Calculated properties

InGaZnO4 [R3m], -1% biaxial strain in the (0001) plane | PBEsol | unit-cell parameter a: 3.284 Å | c-axis lattice parameter: 26.05 Å | ρ$_{calc}$: 6.426 g/cc | average nearest-neighbor distance: 1.980 Å | shortest Zn–neighbor distance in the first coordination shell: 1.968 Å | longest Zn–neighbour distance in the first coordination sphere: 1.987 Å; vs observed: InGaZnO4 (amorphous): density = 5.9 g/cm³ (film, X-ray reflectivity)
rhombohedral Sc$_{6}$InN$_{7}$ (scandium indium nitride) [R-3m] | PBEsol | unit-cell parameter a: 3.188 Å | c-axis lattice parameter: 54.34 Å | ρ$_{calc}$: 5.026 g/cc | average nearest-neighbor distance: 2.242 Å | shortest Sc–neighbor distance in the first coordination shell: 2.220 Å | longest Sc–neighbour distance in the first coordination sphere: 2.249 Å
monoclinic AlBN$_{2}$ [Cm] | PBEsol | unit-cell parameter a: 11.41 Å | b: 2.705 Å | c-axis lattice parameter: 8.789 Å | ρ$_{calc}$: 2.988 g/cc | average nearest-neighbor distance: 1.605 Å | lattice angle β of the conventional cell: 126.0 deg
SnGeSeTe, sheet, +0.8% uniaxial strain in its plane, at right angles to a shortest lattice vector | LDA | unit-cell parameter a: 4.127 Å | b: 4.504 Å | average nearest-neighbor distance: 2.679 Å | geometric thickness (center to center of the outermost atoms): 2.797 Å | shortest Se–neighbor distance in the first coordination shell: 2.662 Å | longest Se–neighbour distance in the first coordination sphere: 2.664 Å
monoclinic K$_{2}$PbSiTe$_{4}$ [C2/m] | PBE | unit-cell parameter a: 16.83 Å | b: 4.215 Å | c-axis lattice parameter: 7.905 Å | ρ$_{calc}$: 4.987 g/cc | average nearest-neighbor distance: 3.043 Å | lattice angle β of the conventional cell: 102.0 deg
WMo3SeTe7 [P3m1], -0.75% biaxial strain in the (0001) plane | r2SCAN+rVV10 | unit-cell parameter a: 3.482 Å | c-axis lattice parameter: 28.25 Å | ρ$_{calc}$: 8.084 g/cc | average nearest-neighbor distance: 2.686 Å | shortest Te–neighbor distance in the first coordination shell: 2.709 Å | longest Te–neighbour distance in the first coordination sphere: 2.720 Å
GaAlSb2 [R3m], -1.2% biaxial strain in the (0001) plane | PBEsol | unit-cell parameter a: 4.291 Å | c-axis lattice parameter: 21.41 Å | ρ$_{calc}$: 4.964 g/cc | average nearest-neighbor distance: 2.640 Å | shortest Al–neighbor distance in the first coordination shell: 2.643 Å | longest Al–neighbour distance in the first coordination sphere: 2.670 Å
orthorhombic Mn-Fe-Ga compound Mn$_{3}$Fe$_{3}$Ga$_{2}$ [Amm2], biaxially strained by +3% in the (010) plane | PBEsol | unit-cell parameter a: 4.206 Å | b: 4.946 Å | c-axis lattice parameter: 9.097 Å | ρ$_{calc}$: 8.278 g/cc | average nearest-neighbor distance: 2.419 Å | shortest Mn–neighbor distance in the first coordination shell: 2.356 Å
tetragonal AgPbAs (silver lead arsenide) [P4$_{2}$/mmc], external pressure of 6 GPa | PBEsol | unit-cell parameter a: 4.814 Å | c-axis lattice parameter: 6.347 Å | ρ$_{calc}$: 8.806 g/cc | average nearest-neighbor distance: 2.566 Å | shortest Ag–neighbor distance in the first coordination shell: 2.407 Å | longest Ag–neighbour distance in the first coordination sphere: 2.407 Å
rhombohedral ordered Mg$_{0.5}$Zn$_{0.5}$GeO$_{3}$ [R3], external pressure of 6 GPa | PBEsol | unit-cell parameter a: 4.929 Å | c-axis lattice parameter: 13.63 Å | ρ$_{calc}$: 5.749 g/cc | average nearest-neighbor distance: 1.886 Å
1T-titanium diselenide, biaxially strained by -2.4% in the (0001) plane | PBE+D3(BJ) | unit-cell parameter a: 3.398 Å | c-axis lattice parameter: 5.940 Å | ρ$_{calc}$: 5.753 g/cc | average nearest-neighbor distance: 2.526 Å | shortest Ti–neighbor distance in the first coordination shell: 2.526 Å | longest Ti–neighbour distance in the first coordination sphere: 2.526 Å; vs observed: unstrained TiSe2 (C6 (CdI2 type), P-3m1): a = 3.537, c = 6 Å (298 K); unstrained TiSe2 (hexagonal, P-3m1): density = 5.26 g/cm³
Sr2ZrHfO6 [Pmm2] | PBE | unit-cell parameter a: 4.153 Å | b: 8.309 Å | c-axis lattice parameter: 4.195 Å | ρ$_{calc}$: 6.205 g/cc | average nearest-neighbor distance: 2.188 Å
AlPO4 [I-4], +1% biaxial strain in the (001) plane | r²SCAN | unit-cell parameter a: 5.047 Å | c-axis lattice parameter: 7.353 Å | ρ$_{calc}$: 2.162 g/cc | average nearest-neighbor distance: 1.562 Å | shortest O–neighbor distance in the first coordination shell: 1.527 Å | longest O–neighbour distance in the first coordination sphere: 1.527 Å; vs observed: unstrained AlPO4 (I-4): a = 4.85, c = 6.6 Å (diffraction); unstrained AlPO4 (berlinite, P3121): density = 2.62 g/cm³ (calculated from X-ray cell)
ZrTiC2 [P-6m2] | PBE | unit-cell parameter a: 3.329 Å | c-axis lattice parameter: 4.796 Å | ρ$_{calc}$: 5.886 g/cc | average nearest-neighbor distance: 2.087 Å
tetragonal LiAg$_{2}$MnO$_{3}$ (lithium silver manganese oxide) [P4$_{2}$/mnm] | PBE+U | unit-cell parameter a: 9.576 Å | c-axis lattice parameter: 4.217 Å
tetragonal Ru-Ni-Cu compound RuNiCu$_{3}$ [I4mm] | r²SCAN | unit-cell parameter a: 2.526 Å | c-axis lattice parameter: 18.45 Å | ρ$_{calc}$: 9.885 g/cc | average nearest-neighbor distance: 2.501 Å | shortest Ni–neighbor distance in the first coordination shell: 2.476 Å | longest Ni–neighbour distance in the first coordination sphere: 2.526 Å
Rb4Pd3Ni3S8 [C2] | r²SCAN | unit-cell parameter a: 5.878 Å | b: 27.28 Å | c-axis lattice parameter: 6.035 Å | ρ$_{calc}$: 4.250 g/cc | average nearest-neighbor distance: 2.518 Å | lattice angle β of the conventional cell: 118.0 deg
Sn2WMoS8 [Pmm2], +3% uniaxial strain along [100] | PBE+D3(BJ) | unit-cell parameter a: 3.468 Å | b: 10.57 Å | c-axis lattice parameter: 6.521 Å | ρ$_{calc}$: 5.373 g/cc | average nearest-neighbor distance: 2.436 Å | shortest Mo–neighbor distance in the first coordination shell: 2.349 Å
orthorhombic Sr$_{2}$CaF$_{6}$ (strontium calcium fluoride) [Immm], external pressure of 5 GPa | PBEsol | unit-cell parameter a: 3.920 Å | b: 5.554 Å | c-axis lattice parameter: 11.72 Å | ρ$_{calc}$: 4.284 g/cc | average nearest-neighbor distance: 2.353 Å | shortest F–neighbor distance in the first coordination shell: 2.322 Å
rhombohedral GaAl$_{6}$N$_{7}$ (gallium aluminum nitride) [R3m], external pressure of 20 GPa | PBEsol | unit-cell parameter a: 3.021 Å | c-axis lattice parameter: 51.80 Å | ρ$_{calc}$: 4.010 g/cc | average nearest-neighbor distance: 1.844 Å | shortest Al–neighbor distance in the first coordination shell: 1.834 Å | longest Al–neighbour distance in the first coordination sphere: 1.848 Å
tetragonal ordered ZnS$_{0.8}$Te$_{0.2}$ [I-4m2], biaxially strained by +0.5% in the (001) plane | PBEsol | unit-cell parameter a: 3.924 Å | c-axis lattice parameter: 27.15 Å | ρ$_{calc}$: 4.630 g/cc | average nearest-neighbor distance: 2.366 Å | shortest Te–neighbor distance in the first coordination shell: 2.568 Å | longest Te–neighbour distance in the first coordination sphere: 2.568 Å
tetragonal Ca$_{4}$RuMnO$_{8}$ (calcium ruthenium manganese oxide) [P4/mmm] | PBE+U | unit-cell parameter a: 3.799 Å | c-axis lattice parameter: 12.09 Å
tetragonal LaYFe$_{2}$O$_{6}$ (lanthanum yttrium iron oxide) [P4/mmm] | PBE | unit-cell parameter a: 5.413 Å | c-axis lattice parameter: 3.815 Å | ρ$_{calc}$: 6.471 g/cc | average nearest-neighbor distance: 2.066 Å
monoclinic titanium orthosilicate [P2], ε_[001] = +3%, uniaxial | PBEsol | unit-cell parameter a: 5.801 Å | b: 5.309 Å | c-axis lattice parameter: 9.509 Å | ρ$_{calc}$: 2.381 g/cc | average nearest-neighbor distance: 1.675 Å | shortest O–neighbor distance in the first coordination shell: 1.624 Å